| Crystal | Space group | Case | experiment | Method | Remark | Result |
|---|---|---|---|---|---|---|
| MgZnAl | F-43m | - | - | r2SCAN | without LO-TO splitting | highest zone-center phonon frequency 249 cm⁻¹ |
| Sc2RuIn | P4/mmm | at 1 GPa | - | LDA | - | lowest optical phonon at the zone centre (negative if imaginary) 111.3 cm⁻¹ |
| TaZn3 | P4/mmm | - | - | r2SCAN | - | resistivity times mean free path, ρλ (along c) 36.91 10⁻¹⁶ Ω m² |
| BaSiP2O8 | C2/m | uniaxial [010] strain of -1% | - | HSE06 | - | calculated band gap 7.33 eV |
| Ir2CuZn | P4mm | - | - | PBEsol | doubtful: it relaxed to a cell whose proportions differ from the given one's by over 8% | volume 13.3 Å³ per atom |
| LiRb2TeF | P4/mmm | - | - | N12-SX | - | calculated smallest direct gap 1.577 eV |
| Mg4Al3GaAs4O4 | P1 | - | - | r2SCAN | - | static dielectric constant 11.5 |
| WMoS4 | P-6m2 | uniaxial [11-20] strain of -3% | - | BEEF-vdW | without LO-TO splitting | highest zone-center phonon frequency 460 cm⁻¹ |
| Sr2Ru4Si2AsP | Amm2 | -2% uniaxial strain along [010] | - | r2SCAN | - | lowest optical phonon at the zone centre (negative if imaginary) 113.9 cm⁻¹ |
| BaPt2Ga2 | I4/mmm | - | - | vdW-DF2 | - | volume 24.5 Å³ per atom |
| In2SeI4 | I4/mmm | - | - | DD-RSH-CAM | - | calculated band gap 1.66 eV |
| MoAg2 | R-3m | - | - | r²SCAN+SOC | doubtful: it includes the strain energy of another functional's geometry | formation energy 0.42 eV per atom |
| MgNiP | I4/mmm | - | - | MVS | - | density of states within about 0.2 eV of the Fermi level 0.223 states/eV per atom |
| Pt3Mg2Cu | P-3m1 | - | - | PBEsol | without LO-TO splitting | highest zone-center phonon frequency 323 cm⁻¹ |
| LiNaZnS2 | C2/c | - | - | r2SCAN | - | formation energy -1.19 eV per atom |
| Pt5SnP | P4/mmm | - | - | PBEsol | - | volume 15.7 Å³ per atom |
| Y2In2Se3S3 | P1 | - | - | r2SCAN | doubtful | hole mass (harmonic mean over directions) 0.956 m_e |
| Ta4SiC | P2/m | - | - | LDA | - | density of states within about 0.4 eV of the Fermi level 0.441 states/eV per atom |
| ZnAg3 | Pm-3m | - | - | PBEsol | - | density of states within about 0.2 eV of the Fermi level 0.270 states/eV per atom; mean Fermi velocity 12.26 10⁵ m/s |
| In2Al2NP3 | Pmm2 | uniaxial [010] strain of -3% | - | r2SCAN | - | lowest optical phonon at the zone centre (negative if imaginary) 67.02 cm⁻¹ |
| Cs3FI2 | P-3m1 | - | - | PBEsol | doubtful: two programs disagree under PBEsol; without LO-TO splitting | highest zone-center phonon frequency 128 cm⁻¹ |
| NiWO4 | P2/c | -1.5% biaxial strain in the (100) plane | unstrained NiWO4 (P2/c): volume 10.65 Å³/atom (diffraction) | PBEsol | not the ground state | volume 10.3 Å³ per atom |
| Cd4MgZnSe5Te | Cm | - | - | AM05 | doubtful: it includes the strain energy of another functional's geometry | formation energy -0.62 eV per atom |
| InAlPSb | R3m | - | - | MACE-MPA-0 (machine-learned potential) | without LO-TO splitting | highest zone-center phonon frequency 404 cm⁻¹ |